As2 Ga4 P1 Sb1 (Cm) by r2SCAN => mean atomic volume 23.5 Å^3/atom
Al2 Cu1 Pt1 (P4/mmm) by PBEsol => mean atomic volume 13.7 Å^3/atom
Hg5 Mg1 S3 Se3 (Pm) by MACE-MPA-0 (machine-learned potential) => mean atomic volume 28.4 Å^3/atom
Cu1 Pb1 Se2 (P4/mmm) by PBE => mean atomic volume 23.8 Å^3/atom
BaGeCl4 (P4/nmm) by rev-vdW-DF2 => mean atomic volume 26.7 Å^3/atom
C3 O8 Si1 (C2) by SevenNet-l3i5 (machine-learned potential) => mean atomic volume 9.1 Å^3/atom
N6 Sc5 Y1 (C2/m) by PBEsol => mean atomic volume 11.7 Å^3/atom
Mo1 W1 (Cmmm), +0.75% biaxial strain parallel to (010) by PBE => mean atomic volume 16.1 Å^3/atom
In2GaAlSb4 (Pm), -1.6% biaxial strain in the (100) plane by PET-OMAD-S (machine-learned potential) => mean atomic volume 31.1 Å^3/atom
Mo3Fe3N (Fd-3m) by MACE-MPA-0 (machine-learned potential) (remark: not the ground state) => mean atomic volume 12.0 Å^3/atom
RbK2VF7 (P4/mbm) by PBE+U => mean atomic volume 17.4 Å^3/atom
Li2 Nb1 O6 Os1 (R3) by LDA => mean atomic volume 10.0 Å^3/atom
Br6 Ge1 K2 (Fm-3m) by PBE => mean atomic volume 33.0 Å^3/atom
Ge4 Si3 Sn1 (P3m1) by PBEsol => mean atomic volume 23.0 Å^3/atom
Ge1 O4 Si1 (P2), uniaxial strain ε = -1% along [001] by PET-OMAD-S (machine-learned potential) => mean atomic volume 13.1 Å^3/atom
C2 Ca1 Ga2 (P2/m) by PBEsol => mean atomic volume 14.8 Å^3/atom
Fe4AsP (P4mm), -1.2% biaxial strain in the (001) plane by PBEsol => mean atomic volume 11.4 Å^3/atom
Cd5 Hg3 Te8 (Cm) by Stillinger-Weber (force field) => mean atomic volume 33.9 Å^3/atom
Fe1 Nb1 Se4 (P-6m2), -1.2% biaxial strain parallel to (0001) by rev-vdW-DF2 => mean atomic volume 19.9 Å^3/atom
Co3 Fe1 (Cmmm) by WC => mean atomic volume 10.7 Å^3/atom
In3AlP4 (Amm2) by PBE => mean atomic volume 24.9 Å^3/atom
Al4 As3 In2 Sb3 (Cm) by PBEsol => mean atomic volume 27.5 Å^3/atom
Al1 Cr1 Hf1 N3 (I4mm) by BLYP => mean atomic volume 10.4 Å^3/atom
2H-WSe2 (P6_3/mmc) by PBE+D3(BJ) => mean atomic volume 19.8 Å^3/atom; vs expt.: volume 20.15 Å³/atom (diffraction)
Au1 Cu2 (I4/mmm), uniaxial strain ε = +1% along [110] by EAM (force field) => mean atomic volume 13.5 Å^3/atom
In4 S3 Se1 (P1), -1.5% biaxial strain parallel to (001) by PBE+D3(BJ) => mean atomic volume 23.4 Å^3/atom
O4 P1 Ti1 (Cmcm), -1% biaxial strain parallel to (010) by PBEsol => mean atomic volume 10.6 Å^3/atom; vs expt.: unstrained O4 P1 Ti1 (Cmcm): volume 11.09 Å³/atom (diffraction)
TiPt2Se6 (P-3m1), +1.2% biaxial strain in the (0001) plane by PBE+D3(BJ) => mean atomic volume 20.7 Å^3/atom
Au8 Ca3 (Im-3m), at 6 GPa by MACE-MPA-0 (machine-learned potential) => mean atomic volume 21.1 Å^3/atom
Cl6 Hf1 K2 (Fm-3m) by PET-OMat-S+D3(BJ) (machine-learned potential) => mean atomic volume 27.4 Å^3/atom
Mg3 Sr1 (P6_3/mmc) by PBEsol => mean atomic volume 29.1 Å^3/atom
Ag1 Au1 Sc2 (Fm-3m) by MACE-MPA-0 (machine-learned potential) => mean atomic volume 20.1 Å^3/atom